Calculated properties

When the Co-Pd compound CoPd3 (R-3m) (at 10 GPa) is calculated with r²SCAN, the calculated band gap is 0.00 eV.

When the titanium manganese fluoride Ti2MnF9 (P-3m1) is calculated with HSE12, the density of states within about 0.4 eV of the Fermi level is 0.115 states/eV per atom, the spin polarisation near the Fermi level is 100 % and the largest spin moment on one atom is 4.478 μB.

When the aluminum zirconium tantalum nitride Al2ZrTaN4 (P2/m) is calculated with GGA-PBEsol, the volume is 9.8 Å³/atom.

When the Rh-Sn compound RhSn2 (Fm-3m) is calculated with rSCAN, the volume is 21.4 Å³/atom. Experimentally, RhSn2 (I4/mcm) has a volume of 19.25 Å³/atom (diffraction).

When Ti2Cu3Ag3 (Pmm2) (-1.2% biaxial strain in the (001) plane) is calculated with r²SCAN, the density of states within about 0.2 eV of the Fermi level is 0.674 states/eV per atom, the energy relative to the unstrained cell is 3.085 meV/atom and the mean in-plane stress, positive in tension is -2.727 GPa.

We ran GGA-PBEsol on CsGeSb (P63mc) and found that its shear modulus (Hill average) is 15.88 GPa, its Young's modulus (Hill average) is 39.98 GPa, its elastic constant C11 is 47.53 GPa, its elastic constant C12 is 20.72 GPa, its elastic constant C13 is 15.57 GPa and its elastic constant C33 is 49.64 GPa.

We ran SevenNet-l3i5 (machine-learned potential) on the yttrium germanide YGe3 (Cmcm) (biaxially strained by +1% in the (100) plane) and found that its volume is 21.2 Å³/atom.

We ran HSE on CuAuInAlTe4 (I-4) (-0.8% biaxial strain in the (110) plane) and found that its volume is 30.0 Å³/atom.

We ran r²SCAN on BaNbF6 (Fm-3m) and found that its formation energy is -3.57 eV/atom.

When the lead hafnium tin oxide Pb2HfSnO6 (Fm-3m) is calculated with SevenNet-l3i5 (machine-learned potential), the formation energy is -1.97 eV/atom.

When the Sc-Hf-Co compound Sc3HfCo4 (Pmmm) ((100)-layered antiferromagnetic order) is calculated with GGA-PBEsol, the calculated band gap is 0.00 eV.

We ran PET-MAD-S 1.6 (machine-learned potential) on the Y-Rh-Pt compound Y4Rh3Pt (P4/mmm) and found that its elastic constant C44 is 36.69 GPa, its Poisson's ratio (Hill average) is 0.336, its longitudinal speed of sound in a polycrystal is 4.140 km/s, its transverse speed of sound in a polycrystal is 2.057 km/s and its elastic Debye temperature is 252.2 K.

When the barium copper oxide BaCu2O3 (Cmmm) (biaxially strained by +0.5% in the (001) plane) is calculated with r²SCAN, the lattice constant a is 4.001 Å, the lattice constant b is 11.64 Å, the lattice constant c is 3.871 Å, the density is 5.754 g/cm³, the mean distance to the nearest neighbour is 2.036 Å and the shortest distance from Ba to its first shell of neighbours is 2.783 Å.

We ran mTASK on K4Li2AlGaP4 (I222) (at 6 GPa) and found that its calculated band gap is 3.33 eV.

We ran r²SCAN on the Fe-Mn-Pd-Ni compound Fe4MnPd2Ni (P4/mmm) and found that its density of states within about 0.2 eV of the Fermi level is 0.415 states/eV per atom, its spin polarisation near the Fermi level is -36.13 % and its largest spin moment on one atom is 3.768 μB.

We ran PBEsol+SOC on the W-Pt-Al compound W2PtAl3 (R-3m) and found that its density of states within about 0.2 eV of the Fermi level is 0.532 states/eV per atom.

We ran r²SCAN on cubic Hf3N4 and found that its volume is 10.8 Å³/atom. Experiment gives Hf3N4 (I-43d) a volume of 10.75 Å³/atom (diffraction).

We ran HSE on Cs2CuMnI5Cl (Fmm2) (parallel spins) and found that its magnetic moment is 0.40 μB/atom.

We ran r²SCAN on the Mg-Hf-Pt-Zn compound MgHfPtZn (P42/mmc) and found that its density of states within about 0.4 eV of the Fermi level is 0.400 states/eV per atom.

We ran PBEsol+DMFT on the Mn-Co compound MnCo (R-3m) (remark: not the ground state) and found that its largest lasting moment of a d shell in the paramagnet is 0.854 μB, its largest instantaneous moment of a d shell is 2.220 μB and its mass enhancement of the quasiparticles is 1.876.

We ran r²SCAN on the Hf-Ti-Sn compound HfTi3Sn2 (P-6m2) and found that its density of states within about 0.4 eV of the Fermi level is 0.757 states/eV per atom.

We ran PET-MAD-S 1.6 (machine-learned potential) on the zirconium thallium cadmium carbide Zr4TlCdC2 (P-6m2) and found that its elastic constant C44 is 31.86 GPa, its Poisson's ratio (Hill average) is 0.273, its longitudinal speed of sound in a polycrystal is 4.652 km/s, its transverse speed of sound in a polycrystal is 2.599 km/s and its elastic Debye temperature is 325.7 K.

When Al4P3Bi (I-42m) is calculated with r²SCAN (remark: doubtful), the hole mass (harmonic mean over directions) is 0.300 m_e.

When the magnesium tin mercury sulfide Mg2SnHg2S5 (R3m) (at 4 GPa) is calculated with GGA-PBEsol, the calculated band gap is 0.00 eV.

We ran r2SCAN-L on the lead sulfide PbS (P63mc) (biaxially strained by -1% in the (0001) plane) and found that its electron effective mass is 0.21 m_e. Measurements on unstrained PbS (Fm-3m) find an electron mass of 0.1 m_e.

When the iron tin silicide Fe5Sn2Si (Cmmm) (ε_[010] = +1.5%, uniaxial) is calculated with GGA-PBEsol (remark: not the ground state), the lattice constant a is 5.732 Å, the lattice constant b is 12.22 Å, the lattice constant c is 5.735 Å, the density is 9.003 g/cm³, the mean distance to the nearest neighbour is 2.472 Å and the shortest distance from Sn to its first shell of neighbours is 2.643 Å.

When a two-dimensional (2D) nanosheet of scandium aluminum chloride ScAlCl6 (ε_biax = +3% in plane) is calculated with LDA, the electron affinity is 4.74 eV.

We ran LDA on the Sc-Ru-Au compound Sc6Ru3Au2 (Immm) and found that its formation energy is -0.60 eV/atom.

We ran GGA-PBEsol on the lanthanum oxide La2O3 (Pnma) and found that its elastic Debye temperature is 339.6 K. Measurements on La2O3 (P-3m1) find a Debye temperature of 433 K.

When Ga3Al2AsNP3 (C2221) (biaxially strained by +0.5% in the (001) plane) is calculated with GGA-PBEsol, the energy relative to the unstrained cell is 0.387 meV/atom and the mean in-plane stress, positive in tension is 0.717 GPa.

When a two-dimensional (2D) nanosheet of Sn3TeSeS4 is calculated with rSCAN (remark: doubtful), the electron affinity is 5.10 eV.

We ran r2SCAN+D3(BJ) on CSe2 (P42/mnm) (remark: doubtful) and found that its electron effective mass is 1.07 m_e.